Calculated properties

When Cs2TlRhCl6 (space group Fm-3m, #225) is calculated with DFT-LDA, the Poisson's ratio (Voigt–Reuss–Hill average) is 0.313, the longitudinal sound velocity v_l (polycrystalline) is 3.256 km/s, the polycrystalline shear wave velocity is 1.700 km/s and the Debye temperature from elastic constants is 188.1 K.

When CsGaCl3 (space group Pm-3m) is calculated with DFT-LDA, the Poisson's ratio (Voigt–Reuss–Hill average) is 0.297, the longitudinal sound velocity v_l (polycrystalline) is 4.080 km/s, the polycrystalline shear wave velocity is 2.194 km/s and the Debye temperature from elastic constants is 248.2 K.

We ran DFT (PBEsol) on pseudocubic Si3P4 (space group P-43m) and found that its Poisson's ratio (Voigt–Reuss–Hill average) is 0.197, its longitudinal sound velocity v_l (polycrystalline) is 7.420 km/s, its polycrystalline shear wave velocity is 4.556 km/s and its Debye temperature from elastic constants is 569.2 K.

When Cs3H2F (space group P-3m1, #164) is calculated with DFT (PBEsol), the Poisson's ratio (Voigt–Reuss–Hill average) is 0.246, the longitudinal sound velocity v_l (polycrystalline) is 2.536 km/s, the polycrystalline shear wave velocity is 1.471 km/s and the Debye temperature from elastic constants is 158.2 K.

When MnNi2Al (space group P4/mmm, #123) is calculated with DFT (PBEsol), the Poisson's ratio (Voigt–Reuss–Hill average) is 0.303, the longitudinal sound velocity v_l (polycrystalline) is 6.323 km/s, the polycrystalline shear wave velocity is 3.362 km/s and the Debye temperature from elastic constants is 492.9 K.

When Sr2UNiO6 (space group Fm-3m, #225) is calculated with DFT (r2SCAN) (remark: doubtful), the Poisson's ratio (Voigt–Reuss–Hill average) is 0.321, the longitudinal sound velocity v_l (polycrystalline) is 5.481 km/s, the polycrystalline shear wave velocity is 2.812 km/s and the Debye temperature from elastic constants is 392.5 K.

When AgBC4N4 (space group P-43m, #215) is calculated with DFT (r2SCAN), the Poisson's ratio (Voigt–Reuss–Hill average) is 0.465, the longitudinal sound velocity v_l (polycrystalline) is 4.518 km/s, the polycrystalline shear wave velocity is 1.151 km/s and the Debye temperature from elastic constants is 146.9 K.

We ran DFT (PBEsol) on aluminate sodalite Sr4Al6O12S and found that its Poisson's ratio (Voigt–Reuss–Hill average) is 0.353, its longitudinal sound velocity v_l (polycrystalline) is 6.387 km/s, its polycrystalline shear wave velocity is 3.048 km/s and its Debye temperature from elastic constants is 394.6 K.

When RhGa2 (space group Fm-3m, #225) (on the lattice of RhSn2) is calculated with DFT (r2SCAN) (remark: doubtful), the Poisson's ratio (Voigt–Reuss–Hill average) is 0.157.

When AuPAs (space group P213, #198) is calculated with DFT (r2SCAN), the Poisson's ratio (Voigt–Reuss–Hill average) is 0.348, the longitudinal sound velocity v_l (polycrystalline) is 4.263 km/s, the polycrystalline shear wave velocity is 2.058 km/s and the Debye temperature from elastic constants is 257.9 K.

When Ba4Al6O12Se (space group I-43m) is calculated with DFT (PBEsol), the Poisson's ratio (Voigt–Reuss–Hill average) is 0.306, the longitudinal sound velocity v_l (polycrystalline) is 5.993 km/s, the polycrystalline shear wave velocity is 3.167 km/s and the Debye temperature from elastic constants is 396.5 K.

We ran WC on Rb2PdH6 (space group Fm-3m, #225) and found that its Poisson's ratio (Voigt–Reuss–Hill average) is 0.276, its longitudinal sound velocity v_l (polycrystalline) is 2.770 km/s, its polycrystalline shear wave velocity is 1.541 km/s and its Debye temperature from elastic constants is 199.1 K.

When LiTiRhSn (space group F-43m) is calculated with optPBE-vdW, the Poisson's ratio (Voigt–Reuss–Hill average) is 0.301, the longitudinal sound velocity v_l (polycrystalline) is 5.248 km/s, the polycrystalline shear wave velocity is 2.800 km/s and the Debye temperature from elastic constants is 371.7 K.

When cubic NaTaO3 (space group Pm-3m) is calculated with hybrid DFT (HSE06), the Poisson's ratio (Voigt–Reuss–Hill average) is 0.261, the longitudinal sound velocity v_l (polycrystalline) is 7.508 km/s, the polycrystalline shear wave velocity is 4.272 km/s and the Debye temperature from elastic constants is 613.4 K.

When rock-salt ScP (space group Fm-3m, #225) is calculated with DFT (r2SCAN), the Poisson's ratio (Voigt–Reuss–Hill average) is 0.221, the longitudinal sound velocity v_l (polycrystalline) is 7.657 km/s, the polycrystalline shear wave velocity is 4.580 km/s and the Debye temperature from elastic constants is 566.8 K.

When Mo3Rh (space group Pm-3n, #223) is calculated with DFT (PBEsol), the Poisson's ratio (Voigt–Reuss–Hill average) is 0.336, the longitudinal sound velocity v_l (polycrystalline) is 6.278 km/s, the polycrystalline shear wave velocity is 3.124 km/s and the Debye temperature from elastic constants is 423.4 K.

We ran DFT (r2SCAN) on CsAsCl6 (space group F-43m, #216) (on the lattice of CsVCl6) and found that its Poisson's ratio (Voigt–Reuss–Hill average) is 0.334, its longitudinal sound velocity v_l (polycrystalline) is 2.116 km/s, its polycrystalline shear wave velocity is 1.056 km/s and its Debye temperature from elastic constants is 110.0 K.

We ran hybrid DFT (HSE06) on LiTaO3 (space group Pm-3m, #221) and found that its Poisson's ratio (Voigt–Reuss–Hill average) is 0.276, its longitudinal sound velocity v_l (polycrystalline) is 7.585 km/s, its polycrystalline shear wave velocity is 4.220 km/s and its Debye temperature from elastic constants is 609.9 K. When LiTaO3 (R3c) is measured, the longitudinal speed of sound is 6.16 km/s and the Debye temperature is 504 K (from elastic constants, tantalum-rich crystal). When LiTaO3 (trigonal, R3c) is measured, the Poisson's ratio is 0.207 (298 K, Hill average of measured adiabatic single-crystal elastic constants) and the transverse speed of sound is 3.514 km/s (298 K, Hill average of measured adiabatic single-crystal elastic constants).

We ran DFT (r2SCAN) on PbIn2O4 (space group Fd-3m) (on the lattice of CaIn2O4) and found that its Poisson's ratio (Voigt–Reuss–Hill average) is 0.444, its longitudinal sound velocity v_l (polycrystalline) is 4.923 km/s, its polycrystalline shear wave velocity is 1.564 km/s and its Debye temperature from elastic constants is 218.0 K.

We ran hybrid DFT (HSE06) on CaY2O4 (space group Fd-3m, #227) and found that its Poisson's ratio (Voigt–Reuss–Hill average) is 0.311, its longitudinal sound velocity v_l (polycrystalline) is 6.678 km/s, its polycrystalline shear wave velocity is 3.495 km/s and its Debye temperature from elastic constants is 464.5 K.

We ran DFT (PBEsol) on TaRh3B (space group Pm-3m, #221) (on the lattice of HfRh3B) and found that its Poisson's ratio (Voigt–Reuss–Hill average) is 0.422.

When NbMo15 (space group Pm-3m, #221) is calculated with hybrid DFT (HSE06), the Poisson's ratio (Voigt–Reuss–Hill average) is 0.289, the longitudinal sound velocity v_l (polycrystalline) is 6.771 km/s, the polycrystalline shear wave velocity is 3.688 km/s and the Debye temperature from elastic constants is 491.1 K.

When CsCl-type AgLa is calculated with DFT (r2SCAN), the Poisson's ratio (Voigt–Reuss–Hill average) is 0.371, the longitudinal sound velocity v_l (polycrystalline) is 3.209 km/s, the polycrystalline shear wave velocity is 1.451 km/s and the Debye temperature from elastic constants is 160.9 K. When AgLa (Pm-3m) is measured, the Debye temperature is 125 K (cubic, calorimetric).

When NaBaCoH6 (space group F-43m, #216) is calculated with DFT (PBEsol), the Poisson's ratio (Voigt–Reuss–Hill average) is 0.304, the longitudinal sound velocity v_l (polycrystalline) is 4.116 km/s, the polycrystalline shear wave velocity is 2.184 km/s and the Debye temperature from elastic constants is 319.2 K.

When W (space group Pm-3n, #223) is calculated with hybrid DFT (HSE06), the Poisson's ratio (Voigt–Reuss–Hill average) is 0.293, the longitudinal sound velocity v_l (polycrystalline) is 5.284 km/s, the polycrystalline shear wave velocity is 2.858 km/s and the Debye temperature from elastic constants is 376.4 K. In the lab, W (Im-3m) shows a transverse speed of sound of 2890 m/s (298 K, annealed) and a Debye temperature of 400 K (compiled low-temperature limit). In the lab, W (Pm-3n) shows a longitudinal speed of sound of 4.907 km/s (film, picosecond ultrasonics). In the lab, W (phase not stated) shows a Poisson's ratio of 0.28 (nominal handbook value).

We ran DFT (r2SCAN) on Ti3Ge (space group Pm-3n, #223) and found that its Poisson's ratio (Voigt–Reuss–Hill average) is 0.304, its longitudinal sound velocity v_l (polycrystalline) is 6.142 km/s, its polycrystalline shear wave velocity is 3.257 km/s and its Debye temperature from elastic constants is 430.3 K.

We ran DFT (PBEsol) on TiTa4Mo (space group F-43m, #216) and found that its Poisson's ratio (Voigt–Reuss–Hill average) is 0.367, its longitudinal sound velocity v_l (polycrystalline) is 4.419 km/s, its polycrystalline shear wave velocity is 2.026 km/s and its Debye temperature from elastic constants is 259.7 K.

We ran vdW-DF-cx on MgZr3N (space group Pm-3m, #221) and found that its Poisson's ratio (Voigt–Reuss–Hill average) is 0.272, its longitudinal sound velocity v_l (polycrystalline) is 6.361 km/s, its polycrystalline shear wave velocity is 3.561 km/s and its Debye temperature from elastic constants is 448.3 K.

We ran vdW-DF3-opt1 on Cs2NaAsF6 (space group Fm-3m, #225) and found that its Poisson's ratio (Voigt–Reuss–Hill average) is 0.272, its longitudinal sound velocity v_l (polycrystalline) is 3.966 km/s, its polycrystalline shear wave velocity is 2.221 km/s and its Debye temperature from elastic constants is 285.3 K.

When Rh7Ag (space group Fm-3m, #225) is calculated with DFT-LDA, the Poisson's ratio (Voigt–Reuss–Hill average) is 0.294, the longitudinal sound velocity v_l (polycrystalline) is 6.130 km/s, the polycrystalline shear wave velocity is 3.308 km/s and the Debye temperature from elastic constants is 460.6 K.

We ran PET-OMat-S (machine-learned potential) on WPd3 (space group Pm-3m, #221) and found that its Poisson's ratio (Voigt–Reuss–Hill average) is 0.342, its longitudinal sound velocity v_l (polycrystalline) is 5.111 km/s, its polycrystalline shear wave velocity is 2.503 km/s and its Debye temperature from elastic constants is 337.4 K.

When B1 BaS is calculated with hybrid DFT (HSE06), the Poisson's ratio (Voigt–Reuss–Hill average) is 0.255, the longitudinal sound velocity v_l (polycrystalline) is 4.290 km/s, the polycrystalline shear wave velocity is 2.462 km/s and the Debye temperature from elastic constants is 254.1 K.